DFT results

When Ga3PAs2 (I-4m2) is calculated with DFT-LDA, the computed band gap E$_{g}$ is 0.82 eV. We ran HSE06 hybrid DFT on Ge1 Si1 (P$\bar{6}$m2) and found that its computed band gap E$_{g}$ is 0.75 eV. Measurements on Si0.5Ge0.5 (alloy, amorphous) find an optical gap of 1.45 eV (film, hydrogenated a-Si,Ge:H, about 50 at.% Ge, glow discharge, Tauc plot). We ran HSE06@PBE on O6 Pb1 Sn1 Sr2 (I4/m) (P = 6 GPa) and found that its computed band gap E$_{g}$ is 2.25 eV. When Hf3 N4 Ti1 (Pmm2) (-1.5% axial strain in the [001] direction) is calculated with r2SCAN meta-GGA, the computed band gap E$_{g}$ is 0.00 eV. When S1 Se1 W1 (R3m) is calculated with HSE06@PBE, the computed band gap E$_{g}$ is 1.26 eV. Experiment gives S1 Se1 W1 (R3m) an optical gap of 1.84 eV (film, 1 layer, photoluminescence band centre). When C3 Si5 (Pm) is calculated with vdW-DF2, the computed band gap E$_{g}$ is 0.00 eV. We ran HSE06@PBE on Al1 As1 Ga1 Sb1 (R3m) (+3% shear, axes [1$\bar{1}$00] and [11$\bar{2}$0]) and found that its computed band gap E$_{g}$ is 0.90 eV. We ran r2SCAN meta-GGA on cubic CaZrO3 (Pm-3m) and found that its computed band gap E$_{g}$ is 3.90 eV.